[PET-OMAD-S (machine-learned potential)] cubic K2SiF6, at 9 GPa: atomic volume = 11.7 Å^3/atom; vs lab value: K2SiF6 (Fm-3m) at ambient pressure: volume 14.99 Å³/atom (diffraction)
[PW91] HfSiC2 (space group P-4m2): B0 = 167 GPa